DFT results

formula & space group & system & functional & remark & result & expt. \\
\hline
Al$_{3}$Sc$_{2}$Zn & R$\bar{3}$m, No. 166 & +0.75% isotropic strain within the (0001) plane & HSE06 & - & electronic DOS in a window of about ±0.2 eV centered on the Fermi energy 0.553 states/eV per atom; E$_{strained}$ − E$_{unstrained}$ 1.320 meV atom⁻¹; mean in-plane stress σ$_{∥}$ (positive = tensile) 1.559 GPa & - \\
BeHgMg$_{2}$S$_{3}$Te$_{3}$Zn$_{2}$ & P1, No. 1 & - & r2SCAN+D4 & - & m$_{e}$* 0.20 m_e & - \\
As$_{2}$Ga$_{7}$P$_{4}$Sb & R3m, No. 160 & - & r2SCAN & - & unit cell dimension a 3.965 Å; unit-cell edge length c 68.14 Å; crystal density 4.744 g/cc; mean nearest-neighbour distance 2.396 Å & - \\
PtCuAl & P-3m1 & - & PBEsol & - & direction-averaged ω$_{p}$ 7.527 eV; ab-plane unscreened plasma frequency 7.654 eV; intraband plasma energy for polarisation parallel to the c axis 7.267 eV; orientationally averaged ρλ figure of merit 8.530 10⁻¹⁶ Ω m²; ρ$_{0λ}$ within the basal plane 8.188 10⁻¹⁶ Ω m²; (ρλ)_c 9.307 10⁻¹⁶ Ω m² & - \\
GeSeSnTe & R3m, No. 160 & 0.5 GPa & PET-OMat-S (machine-learned potential) & - & atomic volume 28.0 A^3/atom & - \\
B$_{2}$GaN$_{2}$P & I$\bar{4}$m2, No. 119 & 3 GPa & PET-OMat-S (machine-learned potential) & - & atomic volume 9.6 A^3/atom & - \\
MnCo4Ga3 & R-3m & - & HSE06 & - & net spin moment 1.33 μ_B/atom & - \\
vanadium disulfide (VS$_{2}$) & R3m, No. 160 & -3.6% strain along [1$\bar{1}$00], no Poisson relaxation & r2SCAN+rVV10 & - & net spin moment 0.32 μ_B/atom & - \\
beta-lead dioxide & P4$_{2}$/mnm, No. 136 & -0.75% [100] uniaxial strain & SOGGA & without LO-TO splitting & top zone-centre optical mode 622 1/cm & unstrained PbO2 (P42/mnm): highest zone-centre phonon = 653 cm⁻¹ (Raman) \\
CHfSV & P$\bar{6}$m2, No. 187 & - & PET-MAD-S 1.6 (machine-learned potential) & - & lowest q = 0 optical phonon frequency ν$_{opt}$ (minus sign if imaginary) 83.62 1/cm & - \\
AsBaCaF & P4/nmm, No. 129 & - & BEEF-vdW & - & atomic volume 27.9 A^3/atom & - \\
LiYCaS$_3$ & C2/m & - & PBEsol & doubtful & hole effective mass (harmonic mean over directions) 0.637 m_e & - \\
Sc2S3 & R-3c & +0.8% biaxial strain in the (11-20) plane & r2SCAN & - & lowest q = 0 optical phonon frequency ν$_{opt}$ (minus sign if imaginary) 122.4 1/cm; direction-averaged optical dielectric constant 7.405; n$_{∞}$ (orientational average) 2.721 & - \\
BeMgSe$_{2}$ & I$\bar{4}$2d, No. 122 & - & PET-MAD-S 1.6+D3(BJ) (machine-learned potential) & - & arithmetic mean of the Voigt and Reuss shear moduli 29.83 GPa; isotropic Young's modulus in the Voigt–Reuss–Hill (VRH) scheme 77.00 GPa; c$_{11}$ 93.27 GPa; c$_{12}$ 46.10 GPa; c$_{13}$ 49.57 GPa; c$_{33}$ 76.62 GPa & - \\
monoclinic hafnium molybdate & C2/c, No. 15 & +1.5% [100] uniaxial strain & PBEsol & - & E$_{strained}$ − E$_{unstrained}$ 0.805 meV atom⁻¹; uniaxial stress (tension positive) 1.384 GPa & - \\
B$_{6}$HfV$_{2}$ & P6/mmm, No. 191 & - & HSE06 & - & E$_{form}$ -0.81 eV/atom & - \\
MgPt2Ni & Cmmm & - & HSE06 & without LO-TO splitting & top zone-centre optical mode 313 1/cm & - \\
Al$_{2}$AsIn$_{4}$Sb$_{5}$ & P3m1, No. 156 & - & SCAN & - & theoretical band gap E$_{g}$ 0.00 eV & - \\
BeCd$_{2}$Te$_{4}$Zn & R3m, No. 160 & +2% isotropic strain within the (0001) plane & r2SCAN & without LO-TO splitting & top zone-centre optical mode 460 1/cm & - \\
Al$_{3}$BaSi & I4mm, No. 107 & - & PBEsol & - & E$_{form}$ -0.28 eV/atom & - \\
Si$_{3}$Sn & Pmmn, No. 59 & - & GFN1-xTB (tight binding) & without LO-TO splitting & top zone-centre optical mode 489 1/cm & - \\
Al$_{2}$AuZr & P4/mmm, No. 123 & - & PBEsol & - & electronic DOS in a window of about ±0.2 eV centered on the Fermi energy 0.397 states/eV per atom; ⟨v$_{F}$⟩ 6.091 10⁵ m/s; arithmetic mean of the Voigt and Reuss shear moduli 68.36 GPa; isotropic Young's modulus in the Voigt–Reuss–Hill (VRH) scheme 174.3 GPa; c$_{11}$ 208.5 GPa; c$_{12}$ 101.5 GPa & - \\
AuHfNi$_{4}$ & F$\bar{4}$3m, No. 216 & - & MACE-MPA-0 (machine-learned potential) & - & bulk modulus B$_{0}$ 200 GPa & - \\
BaGeInSi$_{2}$ & Imm2, No. 44 & - & PBEsol & - & E$_{form}$ -0.18 eV/atom & - \\